Calculations on MgCu2SiO4 (space group P-3m1) (at 6 GPa) with rigid-ion Morse (force field) yield a volume of 10.5 Å³/atom.

With SevenNet-0 (machine-learned potential), we obtain for BaSrHf₂O₆ (space group I4̄2m) a volume of 14.4 Å³/atom.

With GGA-PBEsol, we obtain for Li₂CoSe₂ (space group P4̄m2) (remark: not the ground state) a volume of 18.9 Å³/atom.

With r²SCAN, we obtain for wurtzite AlAs (space group P6₃mc) a volume of 22.9 Å³/atom. Experiment gives AlAs (F-43m) a volume of 22.67 Å³/atom (diffraction).

With PBE+D3(BJ), we obtain for YLuCl₆ (space group C2) (under uniaxial strain of -1% in the [100] direction) a volume of 29.4 Å³/atom.

With r²SCAN, we obtain for ScGaAl₂As₄ (space group I4/mmm) a volume of 19.2 Å³/atom.

With SevenNet-l3i5 (machine-learned potential), we obtain for Co₃NiSi₈ (space group I4/mmm) (under biaxial strain of +2.25% in the (001) plane) a volume of 13.0 Å³/atom.

Calculations on CuAu-ordered InGaSb₂ (under biaxial strain of +0.5% in the (001) plane) with CHGNet 0.3.0 (machine-learned potential) yield a volume of 33.3 Å³/atom.

Calculations on In₂TeSe (space group Cm) (Cm atomic arrangement with 48% mixed pairs) with MACE-MPA-0+D3(BJ) (machine-learned potential) yield a volume of 32.7 Å³/atom.

With GGA-PBEsol, we obtain for diopside (CaMgSi₂O₆) (space group C2/c) (under biaxial strain of -2% in the (001) plane) a volume of 10.7 Å³/atom. Experimentally, unstrained CaMgSi2O6 (C2/c) has a volume of 10.97 Å³/atom (diffraction).

With GGA-PBE, we obtain for Si₃Ge₅ (space group Cm) a volume of 22.3 Å³/atom.

With GGA-PBEsol, we obtain for BaPbTi₂O₆ (space group Amm2) (under biaxial strain of +1.5% in the (001) plane) a volume of 12.9 Å³/atom.

Calculations on ReCl₆ (space group R3̄) (pressurized to 6 GPa) with rev-vdW-DF2 yield a volume of 19.8 Å³/atom.

Calculations on SnSiO₄ (space group Cmmm) with GGA-PBE yield a volume of 10.2 Å³/atom.

With r²SCAN, we obtain for HfTiSnSiO₈ (space group I4̄m2) (pressurized to 12 GPa) a volume of 10.8 Å³/atom.

With rVV10, we obtain for Sn₄S₂TeSe (space group Pm) (under biaxial strain of +2.4% in the (001) plane) a volume of 30.0 Å³/atom.

With GGA-PBE, we obtain for Cs₂Zn₃N₂S (space group P6/mmm) a volume of 30.8 Å³/atom.

Calculations on Cs₂MnSnTe₄ (space group Fddd) (under uniaxial strain of +3.6% in the [010] direction) with GGA-PBE yield a volume of 45.0 Å³/atom. Experiment gives unstrained Cs2MnSnTe4 (Fddd) a volume of 41.67 Å³/atom (diffraction).

Calculations on SnSi5C6 (space group Cm) (-1.2% biaxial strain in the (001) plane) with r²SCAN yield a volume of 11.0 Å³/atom.

With PET-OMAD-S (machine-learned potential), we obtain for IrS₂ (space group Pa3̄) a volume of 15.2 Å³/atom. Experimentally, IrS2 (Pnma) has a volume of 16.54 Å³/atom (diffraction).

With GGA-PBEsol, we obtain for Li₆CSe (space group P6̄m2) (pressurized to 9 GPa) a volume of 10.9 Å³/atom.

Calculations on Ti2Se2STe (space group P3m1) (at 4 GPa) with PBE+D3(BJ) yield a volume of 19.9 Å³/atom.

Calculations on TiWTa2 (space group C2/m) (C2/m order with 67% unlike pairs) with GGA-PBEsol yield a volume of 16.7 Å³/atom.

Calculations on Cs₂SnI₆ (space group Fm3̄m) (under biaxial strain of -0.5% in the (110) plane) with PBE+D3 yield a volume of 47.0 Å³/atom. As measured, unstrained Cs2SnI6 (Fm-3m) has a volume of 43.67 Å³/atom (293 K, diffraction).